Calculated properties

CeOsSi (space group P4/nmm)
functional: r2SCAN
calculated Eg^SOC: 0.00 eV

orthorhombic ZnSb (zinc monoantimonide) (space group Imm2)
functional: r2SCAN+rVV10
calculated Eg^SOC: 0.00 eV
observed: ZnSb (orthorhombic Pbca): band gap 0.53 eV

orthorhombic SrIrB (space group Cmce)
functional: r2SCAN
calculated Eg^SOC: 0.00 eV

orthorhombic Sr3Au4Sb4 (space group Immm)
functional: r2SCAN+rVV10
calculated Eg^SOC: 0.00 eV

orthorhombic La3Au2Zn2Si4 (space group Immm)
functional: r2SCAN
calculated Eg^SOC: 0.00 eV

monoclinic TaCoSi (space group P2_1/m)
functional: r2SCAN
calculated Eg^SOC: 0.00 eV

monoclinic Y3GeTe2 (space group C2/c)
functional: r2SCAN+rVV10
calculated Eg^SOC: 0.00 eV

monoclinic Cs4Bi2CuCl12 (space group C2/m)
functional: r2SCAN+rVV10
calculated Eg^SOC: 0.66 eV

hexagonal HfOsGe (space group P-62m)
functional: r2SCAN
calculated Eg^SOC: 0.00 eV

tetragonal Y5InTe4 (space group I4/m)
functional: HSE06
calculated Eg^SOC: 0.00 eV

tetragonal BaCuCmO2(BO3) (space group P4bm)
functional: r2SCAN
calculated Eg^SOC: 0.49 eV

tetragonal CrCo2Pt (space group P4/mmm)
functional: r2SCAN
calculated Eg^SOC: 0.00 eV